orthorhombic ScGa₂N₃ (Immm) | GGA-PBEsol | enthalpy of formation: -0.80 eV/atom
half-Heusler TaFeSb (F4̄3m) | GGA-PBEsol | m_e*: 0.34 m_e
tetragonal Zn₂SnGeP₄ (I4̄), +3.6% shear, axes [100] and [001] | r²SCAN+D3(BJ) | minimum optical phonon frequency ω_min at the Γ point (imaginary modes negative): 91.75 cm-1 | orientationally averaged electronic relative permittivity ε_r,∞: 10.54 | n_∞ (orientational average): 3.246
SbSO (I4/mmm), -1% uniaxial strain along [110] | HISS (remark: doubtful) | calculated band gap: 0.67 eV
tetragonal Ac₂SeSBr₂ (P4̄m2), ε_biax = +1.5% in the (001) plane | PBEsol+SOC | E_strained − E_unstrained: 4.382 meV atom⁻¹ | average in-plane normal stress (+ tensile, − compressive): 1.505 GPa
tetragonal Pd₃Zn (I4/mmm) | HSE | calculated band gap: 0.00 eV
tetragonal Pt₃RhCu₂Al₆ (I4mm), ε_biax = -1% in the (001) plane | r²SCAN (remark: without LO-TO splitting) | top zone-centre optical mode: 343 cm-1
rhombohedral NiMoO₃ (R3̄), ε_biax = +2% in the (0001) plane | PBEsol+SOC | D(E) averaged from about 0.2 eV below to about 0.2 eV above E_F: 0.457 states/eV per atom | maximum local spin moment: 1.093 Bohr magnetons | largest single-atom μ_orb (magnitude): 0.110 Bohr magnetons
tetragonal Mn₂Pt₃ (I4/mmm) | OFR2 (remark: not the ground state) | cell volume per atom: 14.7 A^3/atom
tetragonal RuPdNi₂ (P4/mmm) | r²SCAN+rVV10 (remark: doubtful: a missing or small moment may come from starting with too little spin, or none) | enthalpy of formation: 0.25 eV/atom
tetragonal LaY₄ (I4/m) | rev-vdW-DF2 | cell volume per atom: 32.9 A^3/atom
monoclinic Ni₃Sn₄ (C2/m), pressurized to 10 GPa | r²SCAN-L | calculated band gap: 0.00 eV; vs experimental value: Ni3Sn4 (C2/m) at ambient pressure: band gap 0 eV (metallic, no gap)
orthorhombic Sc₄AsSe₃ (Cmmm), ε_biax = +1% in the (001) plane | HSE | minimum optical phonon frequency ω_min at the Γ point (imaginary modes negative): 85.86 cm-1
orthorhombic Al₄PAsSb₂ (Pmm2) | SevenNet-l3i5 (machine-learned potential) | Debye temperature Θ_D from the average sound velocity: 300.9 K
Na3TeH (Pm-3m) | GLLB-SC | calculated direct band gap: 5.519 eV
wurtzite BP, under uniaxial strain of +1.6% in the [112̄0] direction | r²SCAN (remark: without LO-TO splitting) | top zone-centre optical mode: 811 cm-1; vs experimental value: unstrained BP (zinc blende, F-43m): highest zone-centre phonon 794 cm⁻¹ (300 K, Raman scattering)